Calculations on a sheet of InGaSe2 (on the lattice of InGaS2) with PBEsol (remark: doubtful) yield a valence band maximum below the vacuum level of 5.29 eV. Calculations on Nb2CN (P-3m1, No. 164) with LAK yield a calculated bandgap of 0.00 eV. Calculations on CuAu-I ordered InGaAs2 (P-4m2) (+1.5% uniaxial strain along [110]) with PBE+D3(BJ) yield a lowest zone-centre optic mode frequency (negative when imaginary) of 56.72 cm⁻¹. Calculations on alpha-ThSi2-type LaSi2 (sheared by +2.25% between the [110] and [001] axes) with r2SCAN yield an electronic density of states near the Fermi level (within about 0.2 eV) of 0.429 states/eV per atom, an energy relative to the unstrained structure of 1.710 meV/atom and a tangential stress of 1.036 GPa. Calculations on Y2ZnO4 (R3m) with HSE06 yield a calculated smallest valence-to-conduction band gap at the same k-point of 3.841 eV. Calculations on a 2D sheet of Bi2As2SeS3Te2 with HSE06 (remark: doubtful) yield an EA of 4.88 eV. With SevenNet-0 (machine-learned potential), we obtain for YSc2Ga3N6 (P3m1, No. 156) a volume of 11.2 A^3/atom. Calculations on ScBN2 (P-6m2, No. 187) with rev-vdW-DF2 yield an electronic density of states near the Fermi level (within about 0.2 eV) of 0.511 states/eV per atom and an average vF of 1.734 10⁵ m/s. Calculations on T′-Pr2CuO4 (biaxially strained by +1% in the (001) plane) with PBE yield a net magnetization of 0.50 μ_B/atom. With PBE, we obtain for InGaSb2 (P3m1) (+1.5% uniaxial strain along [1-100]) an energy relative to the unstrained structure of 1.354 meV/atom and a uniaxial stress (tension positive) of 0.903 GPa. With PBE, we obtain for Ti2TaVSi4 (Pmm2, No. 25) (biaxially strained by +0.5% in the (001) plane) a distance from Ti to its farthest first-shell neighbor of 2.940 angstrom. With rev-vdW-DF2, we obtain for MnBr2 (C2/m, No. 12) (at 1.5 GPa) a distance from Br to its farthest first-shell neighbor of 2.662 angstrom and a volumetric change of -5.711 %. With PBE, we obtain for Ta4Nb3C7 (R-3m, No. 166) (biaxially strained by -2% in the (0001) plane) a volume of 10.9 A^3/atom. With PBE+D3(BJ), we obtain for In2GaSeS3 (P3m1, No. 156) (at 3 GPa) a volumetric change of -6.541 %. With PBEsol, we obtain for FeB-type ZrSi (biaxially strained by +1.5% in the (001) plane) a volume of 17.7 A^3/atom. In experiments on unstrained ZrSi (Pnma), the volume is 17.41 Å³/atom (diffraction). Calculations on In2TeSe (R3m) with PBE+D3(BJ) yield a volume of 32.1 A^3/atom.